Calculated properties

Q: What does r2SCAN give for Ir2NiSr2 (space group Immm)?
A: The D_calc is 9.41 g cm⁻³, the energy above the convex hull of competing phases is 30 meV per atom, the cohesion energy is 4.76 eV/atom and the total DOS at the Fermi energy is 0.43 per eV per atom.

Q: What does HSE06 give for AlCuP2S6 (space group R3)?
A: The calculated smallest valence-to-conduction band separation at the same k-point is 3.36 eV.

Q: What does r2SCAN give for double perovskite Ba2MgO6W?
A: The cell volume per atom is 13.3 Å³ per atom.
Experiment gives Ba2MgO6W (Fm-3m) a volume of 13.32 Å³/atom (diffraction).

Q: What does r2SCAN give for As4GeHg2Sn (space group I-4)?
A: The luminous transmittance in daylight (10 nm film) is 36 %, the −ε_1/ε_2 at 633 nm is 0.00, the reflectance (633 nm) is 41 %, the absolute reflectance anisotropy between polarizations at 633 nm is 5 points and the CIELAB a* − b* is 5.8.

Q: What does r2SCAN give for OTeZr (space group P4/nmm)?
A: The D_calc is 6.28 g cm⁻³, the energy above the convex hull of competing phases is 35 meV per atom and the cohesion energy is 5.97 eV/atom.

Q: What does r2SCAN+rVV10 give for the (1 0 3) Se3Y2 surface (space group Fddd)?
A: The surface energy γ is 0.61 J m-2.

Task: estimate the r2SCAN+rVV10 result for BaB6 (space group Pm-3m).
Answer: D_calc 4.34 g cm⁻³, energy above the convex hull of competing phases -515 meV per atom, cohesion energy 6.23 eV/atom and total DOS at the Fermi energy 0.01 per eV per atom
Experimentally, it has a density of 4.36 g/cm³ (cubic, 289 K).

Task: estimate the r2SCAN result for O4RuZn (space group P2/c).
Answer: D_calc 6.01 g cm⁻³, energy above the convex hull of competing phases 45 meV per atom and cohesion energy 4.31 eV/atom

Q: What does r2SCAN with spin-orbit coupling give for Hg2Te3Zn (space group Cc)?
A: The energy gap at the r²SCAN level with spin–orbit interaction is 0.00 eV.

Q: What does G0W0 from r2SCAN (with r2SCAN's spin-orbit coupling added) give for GeMg2N4Si (space group Pmn2_1)?
A: The calculated minimum direct band gap (G0W0+SOC) is 4.54 eV and the calculated direct QP gap minus fundamental QP gap (G_0W_0, SOC included) is 0.00 eV.

Task: estimate the Eliashberg theory (on r2SCAN's linear response, with PBEsol's spin-orbit correction) result for AsTe5Zr4 (space group C2/m).
Answer: product λ⟨ω²⟩ of EPC constant and mean square phonon frequency in r2SCAN, with any SOC correction 83 meV² and logarithmic moment ω_log of the Eliashberg spectral function at the r2SCAN level, after any spin-orbit correction 9.8 meV

Task: estimate the r2SCAN result for Al5CdO8 (space group F-43m).
Answer: absolute reflectance anisotropy between polarizations at 633 nm 0 points and CIELAB a* − b* 15.9

Task: estimate the the Boltzmann equation for a metal (r2SCAN, scaled by Ziman's formula, with PBEsol's spin-orbit correction) result for AgHf2 (space group I4/mmm).
Answer: phonon contribution to the resistivity at 77 K from Ziman's formula with the r2SCAN functional and any spin-orbit coupling (SOC) correction 3.94 μΩ·cm

Task: estimate the HSE06 with spin-orbit coupling where it matters, at 300 K result for BeMgTe2 (space group I-42d).
Answer: m*_DOS,h (HSE06) 0.68 mₑ

Task: estimate the HSE06 with spin-orbit coupling result for AsInTeZn (space group R3m).
Answer: HSE06 single-axis weight of the spin polarisation at the bottom of the conduction band 50 %, conduction-band-edge spin splitting calculated with HSE06 2 meV, E_g (HSE06+SOC) 0.67 eV, spin splitting at the top of the valence band with the HSE06 hybrid functional 0.000 meV, energy separation between the VBM and the split-off band in HSE06 0.595 eV and VBM k-linear spin-splitting strength (HSE06+SOC) 0.02 eV Å

Q: What does r2SCAN give for O2Ti5 (space group C2/m) (spin-orbit: if heavy)?
A: The lowest principal resistivity ρ_min at room temperature (phonon scattering only) is 29.31 μΩ·cm, the resistivity anisotropy ρ_max/ρ_min is 3.77, the phonon contribution to the resistivity at 77 K from Ziman's formula with the r2SCAN functional and any spin-orbit coupling (SOC) correction is 4.10 μΩ·cm, the electron transport relaxation time τ_tr at room temperature (Drude model, r2SCAN, incl. any SOC correction) is 13.2 fs, the plasma frequency (r2SCAN, with any SOC correction) is 2.77 eV and the ρ(300 K) for 8 nm × 8 nm wire (r2SCAN, SOC-corrected where applicable) is 39.1 μΩ·cm.